DFT results

RbBeCl3 [Cmc21, No. 36], [001] axis strained by +2.4%, remaining dimensions unchanged; DFT-PBEsol (remark: without LO-TO splitting); highest zone-center phonon 625 cm⁻¹
CaAuAs [P-6m2, No. 187], [1-100] axis strained by +4.5%, remaining dimensions unchanged; DFT (r2SCAN) (remark: without LO-TO splitting); highest zone-center phonon 158 cm⁻¹
orthorhombic BeSiN2 [Pna21, No. 33], +1.6% biaxial (001) strain at constant perpendicular cell length; DFT-PBEsol (remark: without LO-TO splitting); highest zone-center phonon 901 cm⁻¹
V2AlC MAX phase, (11-20) plane strained biaxially by -1.5%; DFT-PBEsol (remark: without LO-TO splitting); highest zone-center phonon 748 cm⁻¹
cubic BaF2 [Fm-3m, No. 225], +1.6% biaxial (110) strain at constant perpendicular cell length; DFT (r2SCAN) (remark: without LO-TO splitting); highest zone-center phonon 235 cm⁻¹; vs experiment: unstrained BaF2 (fluorite, Fm-3m): highest zone-centre phonon 240.9 cm⁻¹ (single crystal, 300 K, Raman spectroscopy)
HfZnCuAl [F-43m, No. 216]; HISS (remark: without LO-TO splitting); highest zone-center phonon 249 cm⁻¹
Hg3PI3 [Pm, No. 6]; PET-OMAD-S (machine-learned potential) (remark: without LO-TO splitting); highest zone-center phonon 336 cm⁻¹
Ca2SeH2 [I4/mmm, No. 139]; MACE-MPA-0 (machine-learned potential) (remark: without LO-TO splitting); highest zone-center phonon 953 cm⁻¹
IrPtCuAl [Pmmm, No. 47]; DFT-PBEsol (remark: without LO-TO splitting); highest zone-center phonon 301 cm⁻¹
Nb4TaCN4 [P-6m2, No. 187]; hybrid DFT (HSE06) (remark: without LO-TO splitting); highest zone-center phonon 689 cm⁻¹
NaCdGaTe3 [Cm, No. 8]; DFT (r2SCAN) (remark: without LO-TO splitting); highest zone-center phonon 219 cm⁻¹
In3GaN4 [Pm, No. 6]; DFT (r2SCAN) (remark: without LO-TO splitting); highest zone-center phonon 626 cm⁻¹
K2Ag2ThS4 [C2/m, No. 12], uniaxial [100] strain of -0.8%; SevenNet-0 (machine-learned potential) (remark: without LO-TO splitting); highest zone-center phonon 271 cm⁻¹
Mg4SnTe5 [Immm, No. 71]; DFT-PBEsol (remark: without LO-TO splitting); highest zone-center phonon 232 cm⁻¹
NiAuBi2 [P-3m1, No. 164]; DFT (r2SCAN) (remark: doubtful: differences from other cells or methods may come from unequal k-meshes, smearings or other settings; without LO-TO splitting); highest zone-center phonon 171 cm⁻¹
HfGeO4 [I41/a, No. 88]; DFT-PBEsol (remark: without LO-TO splitting); highest zone-center phonon 770 cm⁻¹
fergusonite YTaO4 [C2/c, No. 15]; DFT-PBEsol (remark: without LO-TO splitting); highest zone-center phonon 805 cm⁻¹; vs experiment: highest zone-centre phonon 825 cm⁻¹ (powder, Raman at room temperature)
Y2RuSi2 [P4/mbm, No. 127]; PET-OMAD-S (machine-learned potential) (remark: without LO-TO splitting); highest zone-center phonon 397 cm⁻¹
NbMo7 [Cmmm]; PET-OMAD-S (machine-learned potential) (remark: without LO-TO splitting); highest zone-center phonon 260 cm⁻¹
Zr2TaNbGe2 [Immm, No. 71], (001) plane strained biaxially by -1.5%; DFT-PBEsol (remark: without LO-TO splitting); highest zone-center phonon 287 cm⁻¹
Be4CdTe5 [I-4m2, No. 119], uniaxial [001] strain of +0.8%; GFN1-xTB (tight binding) (remark: without LO-TO splitting); highest zone-center phonon 633 cm⁻¹
PdNi2Ga [P4/mmm]; DFT-PBEsol (remark: without LO-TO splitting); highest zone-center phonon 267 cm⁻¹
In6BiSbTe4 [C2/m, No. 12]; DFT-PBEsol (remark: without LO-TO splitting); highest zone-center phonon 123 cm⁻¹
Rb2ThBr2I4 [C2/m]; DFT (r2SCAN) (remark: without LO-TO splitting); highest zone-center phonon 188 cm⁻¹